## Cd5ZnS3Se3 in P3m1, trigonal, -2.25% biaxial strain in the (10-10) plane
HSE06@PBE results
calculated bandgap: 1.5 eV

## SiPd2 in I4/mmm, +3.38% shear strain between [100] and [001]
HSE results
calculated bandgap: 0.0 eV
measured: unstrained SiPd2 (P-62m): band gap 0 eV (a metal, no gap)

## Cd4ZnS3Te2 in Cm
HSE results
calculated bandgap: 1.5 eV

## YFeIrSi2 in I-4m2, +2% biaxial strain in the (001) plane, other dimensions held
HSE results
calculated bandgap: 0.0 eV

## CaC2 in P-1, triclinic
GW (G0W0 from PBE) results
calculated bandgap: 3.1 eV

## CdAlPS in R3m, rhombohedral
B3LYP results
calculated bandgap: 3.0 eV

## In3Ga3PAs5 in R3, rhombohedral, -0.5% uniaxial strain along [0001]
GGA-PBEsol results
calculated bandgap: 0.0 eV

## MgZrSc5Sn in Amm2, orthorhombic
HSE results
calculated bandgap: 0.0 eV

## MnNi5Al in P4/mmm
HSE12 results
remark: not the ground state; doubtful: it relaxed to a cell whose proportions differ from the given one's by over 8%
calculated bandgap: 0.0 eV

## SbAlI6 in C2/m
DD-r2SCANH results
calculated bandgap: 3.6 eV

## ordered Cd0.125Hg0.375Zn0.5Se in P3m1, trigonal, on the lattice of CdHg3Zn4S8
HSE results
calculated bandgap: 0.9 eV

## LiSnCl3 in Pm
SCAN results
calculated bandgap: 3.5 eV

## A15 V3Au in Pm-3n, -1% uniaxial strain along [110]
MS-B86bl results
calculated bandgap: 0.0 eV
measured: unstrained V3Au (A15, Pm-3n): band gap 0 eV (a metal, no gap)

## ordered Zr0.2Ti0.8Se2 in P-3m1, trigonal, at 2 GPa
GFN1-xTB (tight binding) results
remark: doubtful: it relaxed to a cell whose proportions differ from the given one's by over 8%
calculated bandgap: 0.0 eV

## tetragonal perovskite SrSnO3
PBE0 results
calculated bandgap: 4.2 eV
measured: SrSnO3 (Pnma): band gap 3.93 eV

## GeBi2Se2Te2 in R-3m, rhombohedral
LAK results
calculated bandgap: 0.0 eV

## BaPb2Te3 in P-3m1, trigonal
HSE results
calculated bandgap: 1.8 eV

## NiVGe in I4/mmm, tetragonal
DFT-LDA results
calculated bandgap: 0.0 eV

## ordered Cd0.875Hg0.125S0.875Se0.125 in R3m, rhombohedral, +2% uniaxial strain along [0001]
HSE results
calculated bandgap: 1.0 eV

## LaYbH2O4 in Pm, -2.4% biaxial strain in the (100) plane, other dimensions held
r²SCAN results
remark: 4f levels left out
calculated bandgap: 4.4 eV

## 3R-MoSe2, +1% uniaxial strain along [0001]
rev-vdW-DF2 results
calculated bandgap: 0.9 eV
measured: MoSe2 (R3m): optical gap 1.54 eV (nanostructure, 1 layer, photoluminescence)

## AmO2 in Fm-3m, cubic, +2.25% biaxial strain in the (001) plane
LDA+U results
remark: doubtful
calculated bandgap: 0.0 eV

## CoCu6 in R-3, rhombohedral
HISS results
calculated bandgap: 0.0 eV

## ordered Mg0.5Zn0.25Hg0.25Se in Cm, monoclinic, -2% uniaxial strain along [100]
HSE results
calculated bandgap: 2.0 eV

## NbW2Ge2Si4 in Fmm2, -1.5% uniaxial strain along [010]
HSE results
calculated bandgap: 0.0 eV

## Pd3Co in P63/mmc, hexagonal
PBEsol+DMFT results
calculated bandgap: 0.0 eV

## Mn16PbGe in C2/m
HSE results
calculated bandgap: 0.0 eV

## scheelite-type CaMoO4 in I41/a, tetragonal
MN15-L results
calculated bandgap: 4.2 eV
measured: band gap 4.5 eV (tetragonal scheelite, single crystal, optical absorption)

## Cr3Si-type Nb3Si, +0.8% uniaxial strain along [001]
PBEsol+DMFT results
calculated bandgap: 0.0 eV
measured: unstrained Nb3Si (A15, Pm-3n): band gap 0 eV (a metal, no gap)

## CaNiSi3 in Cmmm, orthorhombic
optB86b-vdW results
calculated bandgap: 0.0 eV

## Co5Al in P-62m, hexagonal, at 8 GPa
SOGGA11 results
calculated bandgap: 0.0 eV

## CdPd5Zn2 in I4/mmm, tetragonal
r²SCAN results
calculated bandgap: 0.0 eV